{"formula": "Ti2Mo2C3", "sg": "C2/m", "xc": "PBEsol+DMFT", "calculated VBM–CBM gap [eV]": 0.00}
{"formula": "ScCaSe2", "sg": "#123", "case": "on the lattice of CaYSe2", "xc": "DFT-HSE06", "calculated VBM–CBM gap [eV]": 0.00}
{"formula": "VHfP", "sg": "#189", "xc": "DFT-r2SCAN", "calculated VBM–CBM gap [eV]": 0.00}
{"formula": "CsGeAs", "sg": "#156", "xc": "r2SCAN+D3(BJ)", "calculated VBM–CBM gap [eV]": 0.40}
{"formula": "Nb2O5", "sg": "C2/m", "case": "+1.6% uniaxial strain along [100], other dimensions held", "xc": "AM05", "calculated VBM–CBM gap [eV]": 2.54, "experiment": "unstrained Nb2O5 (phase not stated): band gap 3.4 eV (approximate)"}
{"formula": "ZnMgO2", "sg": "#123", "case": "+0.5% uniaxial strain along [110]", "xc": "DFT (LDA)", "calculated VBM–CBM gap [eV]": 1.73, "experiment": "Mg0.5Zn0.5O (alloy): band gap 4.5 eV (film, metastable solid solution)"}
{"formula": "CaBi2HfO6", "sg": "R3", "case": "-3.6% biaxial strain in the (0001) plane, other dimensions held", "xc": "DFT-PBEsol", "calculated VBM–CBM gap [eV]": 3.11}
{"formula": "HfIn2ZnO6", "sg": "#146", "xc": "HISS", "calculated VBM–CBM gap [eV]": 4.76}
{"formula": "RuCuP", "sg": "F-43m", "case": "on the lattice of RuPdP", "xc": "DFT-HSE06", "calculated VBM–CBM gap [eV]": 0.00}
{"formula": "LaSeF", "sg": "P63/mmc", "xc": "DFT-HSE06", "calculated VBM–CBM gap [eV]": 2.63, "experiment": "band gap 2.81 eV (powder, diffuse reflectance)"}
{"formula": "ZnSiN2", "sg": "R3m", "case": "at 6 GPa", "xc": "DFT-HSE06", "calculated VBM–CBM gap [eV]": 2.19}
{"formula": "Sc2InN3", "sg": "P-3m1", "xc": "GLLB-SC", "calculated VBM–CBM gap [eV]": 2.62}
{"formula": "TiRuAl2", "sg": "F-43m", "xc": "HSEsol", "calculated VBM–CBM gap [eV]": 0.85}
{"formula": "ZnCu2GeTe4", "sg": "#121", "case": "-1.5% uniaxial strain along [100]", "xc": "PBEsol+D3(BJ)", "calculated VBM–CBM gap [eV]": 0.00}
{"formula": "Ru3VB", "sg": "#221", "xc": "DFT-HSE06", "calculated VBM–CBM gap [eV]": 0.00}
{"formula": "beta-TiAl2O5", "sg": "#63", "xc": "AM05", "calculated VBM–CBM gap [eV]": 2.98}